{"compound": "B4 Pt6 Sr1", "space_group": "#164", "method": "r2SCAN", "real part of the relative permittivity at 633 nm": -2.6, "imaginary dielectric function ε_2(633 nm)": 19}
{"compound": "Cu1 Pd1 Y1", "space_group": "#187", "method": "r2SCAN", "Y 4d contribution to N(E_F) in states per eV per Y atom": 0.87, "Pd 4d contribution to N(E_F) in states per eV per Pd atom": 0.16, "Cu 3d contribution to N(E_F) in states per eV per Cu atom": 0.079}
{"compound": "C13H7CdNO5", "space_group": "#2", "method": "r2SCAN+rVV10", "in-plane electron effective mass [m_0]": 6.0, "m*_DOS (electrons) [m_0]": 5.3, "electron effective density of states (Nc) at 300 K [per cm³]": 3.1e+20, "energy separation between the two lowest conduction bands [eV]": 0.02, "m_h* [m_0]": 11, "in-plane m_h* [m_0]": 8.9}
{"compound": "SmNi2Si2", "space_group": "I4/mmm", "method": "r2SCAN", "mean atomic volume [A^3/atom]": 15.2, "measured": "volume 15.30 Å³/atom (diffraction)"}